{"formula": "AlB2N3", "sg": "P63/mcm, No. 193", "case": "2D form, thickness 1 layer", "xc": "rVV10", "E_vac − E_CBM [eV]": 1.8}
{"formula": "TaWMo4", "sg": "Cmmm", "case": "(100) surface, 6.7 Å film", "xc": "PBEsol", "specific surface energy [J/m^2]": 3.3}
{"formula": "TiVCrMn", "sg": "F-43m", "case": "neutral Ti vacancy, 32-atom cell", "xc": "r2SCAN", "DOS near EF (about ±0.4 eV) [states/eV per atom]": 1.095}
{"formula": "RuZn6", "sg": "Fm-3m, No. 225", "case": "point defect Cu_Zn, 1 out of 24", "xc": "BEEF-vdW", "remark": "doubtful: it includes the strain energy of another functional's geometry", "energy of substitution [eV]": -0.1}
{"formula": "monoclinic wolframite ScNbO4", "xc": "r²SCAN+D3(BJ)-ATM", "calculated smallest valence-to-conduction band gap at the same k-point [eV]": 4.072, "measured": "band gap = 4.8 eV (monoclinic wolframite-type, powder, UV-vis diffuse reflectance)"}
{"formula": "Mo2SeTe3", "case": "neutral point defect V_Te (site 1 of 3) in a sheet, 36 atoms per supercell", "xc": "LDA", "remark": "doubtful", "vacuum work function [eV]": 4.7}
{"formula": "Rb2SiF6", "sg": "Fm-3m", "case": "(110) surface, 5.9 Å film", "xc": "HSE06@PBE", "E_vac − E_CBM [eV]": 1.2}
{"formula": "Hf4NbZn5", "sg": "P4/mmm", "xc": "PBEsol", "lowest ω_opt(Γ) (< 0 if imaginary) [cm^-1]": 54.52}
{"formula": "CaPdCuGa(11-20)", "sg": "R3m, No. 160", "case": "slab thickness = 12.8 Å", "xc": "PBEsol", "DOS near EF (about ±0.2 eV) [states/eV per atom]": 0.525}
{"formula": "Fe2CoPt(100)", "sg": "I-4m2, No. 119", "case": "slab thickness = 7.2 Å", "xc": "HISS", "remark": "doubtful: the cells may be in different spin or electronic states, so their differences needn't come from the stated change", "DOS near EF (about ±0.2 eV) [states/eV per atom]": 0.204, "spin polarization near EF [%]": 1.74, "highest spin magnetic moment among all atomic sites [μB]": 3.429}
{"formula": "ScHfCuGa", "sg": "F-43m, No. 216", "xc": "MACE-MPA-0 (machine-learned potential)", "compression modulus [GPa]": 95}
{"formula": "Hf3O", "sg": "P6322", "case": "(11-20) surface, 11.0 Å film", "xc": "r²SCAN+D3(BJ)", "DOS near EF (about ±0.2 eV) [states/eV per atom]": 0.650}
{"formula": "Cs2PtF4Cl2", "sg": "I4/mmm, No. 139", "case": "point defect Rb_Cs, 1 out of 8", "xc": "PBEsol", "energy of substitution [eV]": 0.2}
{"formula": "Ba6S5Te", "sg": "C2/m", "case": "neutral H interstitial, 36-atom cell", "xc": "r²SCAN+D3(BJ)", "total spin moment per cell [μB]": 1, "highest spin magnetic moment among all atomic sites [μB]": 0.297}
{"formula": "AgBiF5", "sg": "C2/c", "case": "Au substituting for Ag, 1 in 4", "xc": "PET-OMat-S (machine-learned potential)", "energy of substitution [eV]": 0.6}
{"formula": "MgPbF6", "sg": "R-3", "case": "(11-20) surface, 10.6 Å film", "xc": "PBEsol", "calculated smallest valence-to-conduction band gap at the same k-point [eV]": 2.651}
{"formula": "Ni4InSn6(001)", "sg": "I-42m, No. 121", "case": "slab thickness = 14.1 Å", "xc": "SCAN+rVV10", "vacuum work function [eV]": 4.6}
{"formula": "perovskite YRuO3(100)", "case": "slab thickness = 5.8 Å", "xc": "PBEsol", "highest spin magnetic moment among all atomic sites [μB]": 0.000}
{"formula": "SrCa2Zn2", "sg": "I4/mmm", "xc": "LDA", "remark": "doubtful: it includes the strain energy of another functional's geometry", "heat of formation [eV/atom]": -0.1}
{"formula": "Zr2TiC3", "sg": "I4/mmm, No. 139", "case": "point defect W_Ti, 1 out of 5", "xc": "r²SCAN+SOC", "energy of substitution [eV]": 1.5}
{"formula": "RbNbS3", "sg": "Cmc21", "xc": "SevenNet-0 (machine-learned potential)", "V/N [Å^3/atom]": 28}
{"formula": "AlVO4(001)", "sg": "C2/m, No. 12", "case": "slab thickness = 6.0 Å", "xc": "BEEF-vdW", "calculated bandgap [eV]": 2.4}
{"formula": "Ti3O4", "sg": "I4/mmm, No. 139", "case": "point defect S_O (4-fold site), 1 out of 20", "xc": "GFN1-xTB (tight binding)", "DOS near EF (about ±0.4 eV) [states/eV per atom]": 2.012}
{"formula": "Cu3AsS4", "sg": "P-43m, No. 215", "case": "point defect Sb_S, 1 out of 16", "xc": "HSE06", "remark": "doubtful: it includes the strain energy of another functional's geometry", "energy of substitution [eV]": 1.8}
{"formula": "full-Heusler ZrNi2Sn", "xc": "BEEF-vdW", "calculated bandgap [eV]": 0.0, "measured": "band gap = 0 eV (Heusler, a metal, no gap)"}
{"formula": "HgZn4STe4(100)", "sg": "Imm2, No. 44", "case": "slab thickness = 6.4 Å", "xc": "HSE06", "E_vac − E_VBM [eV]": 5.9}
{"formula": "BaCu2P4(010)", "sg": "Fddd, No. 70", "case": "slab thickness = 10.0 Å", "xc": "PBEsol", "DOS near EF (about ±0.2 eV) [states/eV per atom]": 0.193}
{"formula": "V5Sb4", "sg": "I4/m, No. 87", "case": "point defect W_V (12-fold site), 1 out of 15", "xc": "HSE06", "DOS near EF (about ±0.4 eV) [states/eV per atom]": 0.448}
{"formula": "K2HfPoO6", "sg": "Fm-3m, No. 225", "case": "point defect Ta_Hf, 1 out of 4", "xc": "r²SCAN+SOC", "energy of substitution [eV]": 0.6}
{"formula": "CaPtGe", "sg": "P-62m", "case": "(10-10) surface, 18.2 Å film", "xc": "r2SCAN", "specific surface energy [J/m^2]": 1.0}
{"formula": "CoPdAu2Sn4", "sg": "C2/m, No. 12", "xc": "r2SCAN", "calculated bandgap [eV]": 0.0}
{"formula": "Pd9ZnBi2", "sg": "P4/mmm, No. 123", "xc": "LDA", "DOS near EF (about ±0.4 eV) [states/eV per atom]": 0.465}